DFT results

r²SCAN+rVV10 gives K6InTe4Cl (P63mc) a distance between the nearest indium and tellurium atoms of 2.78 Å, a distance between the nearest potassium and chlorine atoms of 3.10 Å and a distance between the nearest potassium and tellurium atoms of 3.45 Å.
r²SCAN+rVV10 predicts that AgBi (P6_3/mmc, hexagonal) has a nearest-neighbour Ag–Ag distance of 2.80 Å and a distance between the nearest silver and bismuth atoms of 2.98 Å.
r2SCAN gives Ca3Rh2P3 (Cmcm) a CIELAB lightness of 67, a colour parameter a* of 4, a CIE 1976 b* coordinate of 3 and a chroma in the CIE L*a*b* colour space of 5.
r2SCAN gives Cs3RbTe2O8 (P-3m1) an average partial charge on cesium by Bader partitioning of 0.89 e, an average partial charge on rubidium by Bader partitioning of 0.89 e, an average partial charge on tellurium by Bader partitioning of 3.11 e and an average partial charge on oxygen by Bader partitioning of -1.22 e.
r²SCAN+U+rVV10 gives MgMn3Br8 (R-3m, rhombohedral) a splitting between the top valence band and the next same-spin band of 0.00 eV.
r2SCAN predicts that TiIrIn (C2/m) has a CIELAB lightness of 76, a colour parameter a* of 1, a CIE 1976 b* coordinate of 2 and a chroma in the CIE L*a*b* colour space of 2.
r²SCAN+rVV10 shifted to the HSE06 gap predicts that Sm2(Se2O5)2(SeO3) (P2_1/c, monoclinic) has an index of refraction at 12° to the a-axis for a wavelength of 589 nm of 1.88, a refractive index along the b axis at 589 nm of 1.93 and a refractive index (589 nm, 10° from c) of 2.00.
r2SCAN predicts that NaFeVS3 (P2_1/m, monoclinic) has a V/N of 19.6 Å³/atom.
GW (G0W0 from r²SCAN) predicts that ScVO4 (Cmcm, orthorhombic) has a theoretical band-gap energy of 5.25 eV. As measured, ScVO4 (I41/amd) has an optical gap of 3.49 eV (77 K, lowest band of the luminescence excitation spectrum).
r²SCAN+rVV10 predicts that TlLaTiO4 (P4/nmm, tetragonal) has an E_form of -3.02 eV per atom.
r2SCAN predicts that Mg5In12Sn2 (C2/m, monoclinic) has an E_form of -0.02 eV per atom.
r2SCAN gives Y6In2N (Fm-3m, cubic) a magnetisation μ_0M of 0.034 T and a Fermi-level spin polarization of -15 %.